DFT results

At the HSE06 hybrid DFT level, PbHfCl6 (P42/m) shows a computed electronic band gap of 4.54 eV.
At the HSE06 hybrid DFT level, AsP₇ (R3) shows a computed electronic band gap of 1.76 eV.
At the r2SCAN meta-GGA level, LiMgMn₂GeAs (P4/nmm) shows a computed electronic band gap of 0.00 eV.
At the DFT (PBEsol) level, the potassium lithium vanadium oxide K₂LiVO₄ (P2₁/c) shows a computed electronic band gap of 3.97 eV.
At the HSE06 hybrid DFT level, KMn₂HTe₂ (P4/mmm) shows a computed electronic band gap of 0.69 eV.
According to HSE06 hybrid DFT, the molybdenum oxide MoO₃ (Pmc2₁) has a computed electronic band gap of 2.73 eV. In the lab, MoO3 (Pnma) shows a band gap of 2.9 eV (direct).
At the DD-RSH-CAM with spin-orbit coupling level, Li2MgZnAs2 (P-4m2) shows a computed electronic band gap of 1.86 eV.
At the HSE06 hybrid DFT level, ZnBeSeS (R3m) shows a computed electronic band gap of 3.82 eV.
At the HSE06 hybrid DFT level, the scandium niobium oxide ScNb₃O₆ (P6₃/mcm) shows a computed electronic band gap of 1.66 eV.
According to HSE06 hybrid DFT, BeGeS₂Cl₂ (I4̄2d) has a computed electronic band gap of 3.77 eV.
According to HSE06 hybrid DFT, Ge4Si (P41212) has a computed electronic band gap of 1.86 eV. Experimentally, Ge0.8Si0.2 (diamond, random alloy, Fd-3m) has a band gap of 0.85 eV (300 K).
According to r2SCAN meta-GGA, Cu₂AgSi₃P₃S₃ (P31m) has a computed electronic band gap of 0.35 eV.
At the HSE06 hybrid DFT level, the thallium niobium oxide TlNbO₃ (Fd3̄m) shows a computed electronic band gap of 1.02 eV.
At the HSE06 hybrid DFT level, Y₅Si₃N₉ (Cmce) shows a computed electronic band gap of 3.02 eV.
At the r2SCAN meta-GGA level, the zirconium ruthenium silicide ZrRuSi (P6̄2m) shows a computed electronic band gap of 0.00 eV. As measured, it has a band gap of 0 eV (Fe2P type, a metal, no gap).
At the HSE06 hybrid DFT level, OsIr₂ZnGa₂Ge₂ (Pnn2) shows a computed electronic band gap of 0.35 eV.
According to r2SCANh, the bismuth titanium oxide Bi₂Ti₂O₇ (P3₁) has a computed electronic band gap of 3.76 eV. When Bi2Ti2O7 (pyrochlore, Fd-3m) is measured, the band gap is 2.8 eV (approximate).
According to r2SCAN+rVV10, the Mo-Tc compound Mo₂Tc (P4₂/mmc) has a computed electronic band gap of 0.00 eV.
At the HSE06 hybrid DFT level, Li₃Zr₄Ni₄In₃Sn (R3m) shows a computed electronic band gap of 0.72 eV.
According to r2SCAN meta-GGA, IrP2 (Fdd2) has a computed electronic band gap of 0.68 eV. Measurements on IrP2 (P21/c) find an optical gap of 1.1 eV (300 K, direct).
According to GW (G0W0 from r2SCAN), 1T'''-MoS₂ (start: r²SCAN) has a computed electronic band gap of 0.74 eV.
At the HSE06 hybrid DFT level, the yttrium tungsten nitride Y₂WN₄ (Pnma) shows a computed electronic band gap of 3.18 eV.
According to r2SCAN+rVV10, the bismuth indium sulfide BiInS (C2/m) has a computed electronic band gap of 0.74 eV.
According to HSE06 hybrid DFT, WAl2C2 (P63/mmc) has a computed electronic band gap of 0.00 eV.
At the HSE06 hybrid DFT level, As₂Se₅ (Fdd2) shows a computed electronic band gap of 2.39 eV.
At the evGW0 level, Li2AlBS4 (I-4) shows a computed electronic band gap of 5.10 eV.
According to HSE06 hybrid DFT, the strontium lead titanium oxide SrPbTi₂O₆ (I4mm) has a computed electronic band gap of 3.20 eV. Experimentally, Pb0.5Sr0.5TiO3 (alloy) has an optical gap of 3.55 eV (film).
At the r2SCAN meta-GGA level, AlTiSbO₆ (P4₂nm) shows a computed electronic band gap of 2.04 eV.
At the HSE06 hybrid DFT level, the zinc aluminum tantalum nitride Zn₂AlTaN₄ (Pm) shows a computed electronic band gap of 2.58 eV.
According to HSE06 hybrid DFT, the cesium lead silicide Cs₂PbSi (I4₁/a) has a computed electronic band gap of 1.26 eV.
At the DD-r2SCANH level, Al3BC (P63/mmc) shows a computed electronic band gap of 1.09 eV.
At the r2SCAN+U level, the lutetium bismuth molybdenum oxide Lu₇BiMo₄O₂₄ (P2) shows a computed electronic band gap of 2.34 eV.